* MgCdSSe in R3m, [0001] axis strained uniaxially by +2.4%: DFT (PBEsol) computed E_g 1.52 eV
* HfZrTiN3 in P-6m2, (0001) biaxial strain, ε = -1%: DFT (LDA) computed E_g 0.00 eV
* β-BiI in C2/m, +1.5% uniaxial strain along [100]: DFT (LDA) computed E_g 0.69 eV [measured: unstrained BiI (C2/m): band gap = 0.09 eV (ARPES)]
* MgSiP2 in Pna21: HSE06@PBE computed E_g 2.54 eV [measured: MgSiP2 (chalcopyrite, I-42d): band gap = 2.03 eV (298 K, pseudodirect, E perpendicular to c, photoconductivity)]
* CdZn4S4Se in R3m, (0001) biaxial strain, ε = +1.5%: DFT (PBE) computed E_g 1.44 eV
* Hf3S5Te, sheet: HSE06@PBE computed E_g 1.73 eV
* Ge2SSe in Pmn21: GW (G0W0 from PBE) computed E_g 1.11 eV [measured: Ge2SSe (alloy, Pnma): band gap = 1.38 eV (polarised absorption and photoreflectance)]
* nickeline (NiAs): revTPSS computed E_g 0.00 eV [measured: band gap = 0 eV (niccolite, metallic, no gap)]
* TiW2NbO8 in Pmmm, +2% uniaxial strain along [010]: DFT (r2SCAN) computed E_g 0.00 eV
* IrCoSi2 in P21, (001) biaxial strain, ε = +1%: DFT (PBEsol) computed E_g 0.00 eV
* Ge4SSe3 in P-1: HSE06@PBE computed E_g 1.42 eV [measured: GeS0.25Se0.75 (alloy, Pnma): band gap = 1.27 eV (nanostructure, diffuse reflectance)]
* Sn3N4 in P31c: HSE06@PBE computed E_g 1.44 eV [measured: Sn3N4 (γ, spinel, Fd-3m): band gap = 1.55 eV]
* wurtzite SiGe in P63mc, (0001) biaxial strain, ε = +2%: GW (G0W0 from PBE) computed E_g 0.70 eV [measured: Si0.5Ge0.5 (alloy, amorphous): optical gap = 1.45 eV (film, hydrogenated a-Si,Ge:H, about 50 at.% Ge, glow discharge, Tauc plot)]
* FeO4 in C2/c, lattice parameters set to RuO4 values: hybrid DFT (HSE06) computed E_g 1.82 eV
* Zr4CAs4 in I4/mmm, at 2 GPa: RPBE computed E_g 0.00 eV
* In3GaP4 in P3m1: SCAN computed E_g 0.81 eV [measured: In0.75Ga0.25P (P63mc): band gap = 1.6 eV (nanostructure, 10 K, photoluminescence assigned to band-to-band emission)]
* K2SeBr6 in Fm-3m, at 1 GPa: HSE06@PBE (remark: doubtful: the k-points may have missed a band edge, or a crossing of bands) computed E_g 2.38 eV
* Ba2ZrTiO6 in Fm-3m, at 6 GPa: PBEsol+U computed E_g 2.62 eV [measured: Ba2ZrTiO6 (alloy, Pm-3m) at ambient pressure: band gap = 3.3 eV (diffuse reflectance)]
* Mo3O in P-31c, at 3 GPa: DFT (PBE) computed E_g 0.00 eV
* W2MoGeSi5 in Cm, -3% uniaxial strain along [010]: DFT (PBEsol) computed E_g 0.00 eV
* CsLaMoO5 in P4/nmm, at 3 GPa: HSE06@PBE computed E_g 4.93 eV
* ScAlIn2O6 in R3, (10-10) biaxial strain, ε = -1.2%: B3LYP computed E_g 4.61 eV
* Co3Pd in P-3m1, [0001] axis strained uniaxially by +1.5%: DFT (PBEsol) computed E_g 0.00 eV
* BN, sheet, +1.6% biaxial strain in its plane: DFT (PBE) computed E_g 4.55 eV